Cs2AgSbI6 [P4/mmm, No. 123] by RPBE => calculated bandgap energy 0.00 eV
TiRh2CuAl8 [Cmmm], +1.5% uniaxial strain along [001] by DFT (PBE) => d_max from Rh to its first coordination shell 2.720 angstrom, ⟨ε⊥⟩ -0.173 %
fluorite-type AuAl2 by MS2 => cell volume per atom 18.1 Å3/atom; vs observed: volume 18.00 Å³/atom (diffraction)
GaInN2 [Cmmm, No. 65] by PET-OMat-S (machine-learned potential) => E_f 0.17 eV atom⁻¹
Cu6SbAsS8 [Pm], -2.4% biaxial strain in the (100) plane by DFT (LDA) => DOS within ~0.4 eV of EF 0.311 states/eV per atom
Hf4C3Si [P63/mmc, No. 194], on the lattice of Ta4C3Si by r2SCAN+SOC (remark: doubtful) => DOS within ~0.4 eV of EF 0.157 states/eV per atom
zinc-blende HgTe, +2.4% uniaxial strain along [001] by PBE+D3(BJ) => E_strain 1.140 meV atom⁻¹, uniaxial stress σ (positive in tension) 0.478 GPa
spinel CuGa2O4 [Fd-3m] by DFT (PBEsol) => cell volume per atom 10.4 Å3/atom
Cd4SeTe3 [P3m1, No. 156], +1% biaxial strain in the (0001) plane by MACE-MPA-0 (machine-learned potential) => lowest zone-centre optic mode frequency (negative when imaginary) 23.35 1/cm
Hg4S2SeTe [P3m1, No. 156] by PET-OMat-S (machine-learned potential) => cell volume per atom 30.3 Å3/atom
VP2 [P6/mmm, No. 191] by DFT (PBE) (remark: doubtful) => average vF 4.472 10⁵ m/s
LiAgCl2 [R-3m], -3% uniaxial strain along [0001] by DFT (r2SCAN) => lattice parameter a 3.797 angstrom, lattice parameter c 18.37 angstrom, mass per unit volume 4.034 g cm⁻³, nearest-neighbor distance averaged over all atoms 2.637 angstrom, shortest Ag nearest-neighbour distance 2.755 angstrom, d_max from Ag to its first coordination shell 2.755 angstrom